With PET-OMat-S (machine-learned potential), we obtain for Ni1 Si1 Sr1 (P4/nmm) a volume of 23.8 Å³/atom. Calculations on GaIn4As3P2 (R3m) with HSEsol yield a volume of 25.5 Å³/atom. Calculations on H2 O4 S1 (C2/c) (under 1.5 GPa pressure) with HSE06+D3(BJ) yield a volume of 10.0 Å³/atom. As measured, H2 O4 S1 (C2/c) at ambient pressure has a volume of 11.15 Å³/atom (diffraction). With HSE06+D3(BJ), we obtain for SiBiSe3 (P-31m) a volume of 25.8 Å³/atom. Calculations on Ca1 Cd1 Te2 (P4/mmm) with PET-OMAD-S (machine-learned potential) yield a volume of 29.2 Å³/atom. Calculations on Ag1 V1 Zn2 (P4/mmm) with rMS-RPBEl yield a volume of 14.7 Å³/atom. Calculations on CdI2-type VI$_2$ (uniaxial strain ∥ [1$\bar{1}$00]: +1.5%) with r²SCAN+rVV10 yield a volume of 32.4 Å³/atom. Calculations on O4 Sn1 Zr1 (I$\bar{4}$m2) ((001)-plane biaxial strain: +2.4%) with TM yield a volume of 14.5 Å³/atom. With r2SCAN, we obtain for 33R-SiC (R3m) (-1% biaxial strain in the (11-20) plane) a volume of 10.2 Å³/atom. In experiments on unstrained SiC (P3m1), the volume is 10.34 Å³/atom (diffraction). Calculations on Fe1 In1 Rh2 (P4/mmm) (uniaxial strain ∥ [100]: -4.5%) with N12 yield a volume of 14.6 Å³/atom. With PBEsol, we obtain for Hg4 Mg2 Se5 Te1 (P3m1) a volume of 28.9 Å³/atom. Calculations on Fe3 Mn1 (Pm$\bar{3}$m) with PBEsol (remark: doubtful) yield a volume of 10.0 Å³/atom. Calculations on Ge1 Sn1 Zr4 (Imma) with GAM yield a volume of 21.6 Å³/atom. With AM05, we obtain for Cd4SnS5 (I4/mmm) a volume of 20.7 Å³/atom. With r²SCAN+D3(BJ)-ATM+SOC, we obtain for Ca1 N1 Pt1 (P4/mmm) a volume of 16.3 Å³/atom. With HSE06, we obtain for Hg3 Mg2 S8 Zn3 (P3m1) a volume of 22.8 Å³/atom. Calculations on Ni1 V1 (P4/mmm) with rMS-RPBEl yield a volume of 11.7 Å³/atom. With PBEsol, we obtain for C2 Ga1 In1 Mn6 (Fm$\bar{3}$m) a volume of 11.1 Å³/atom. With HSE06, we obtain for SrLaFe (Cmcm) (remark: doubtful: it relaxed to a cell whose proportions differ from the given one's by over 8%) a volume of 36.8 Å³/atom. With PET-OMat-S+D3(BJ) (machine-learned potential), we obtain for C (Fd$\bar{3}$m) a volume of 5.6 Å³/atom. When it is measured, the volume is 5.67 Å³/atom (diffraction). With optB88-vdW, we obtain for Pd2 Pt1 (P$\bar{3}$m1) ((0001)-plane biaxial strain: +3%) a volume of 15.8 Å³/atom. Calculations on C11b Cr$_2$Al ((110)-plane biaxial strain: +1.6%) with MACE-MPA-0 (machine-learned potential) yield a volume of 13.1 Å³/atom. Calculations on As1 Pd4 Sb3 Sr4 (Imm2) with r2SCAN yield a volume of 26.5 Å³/atom. Calculations on C4 Ga1 Ta2 Ti1 (P2/m) with HSE06 yield a volume of 10.7 Å³/atom.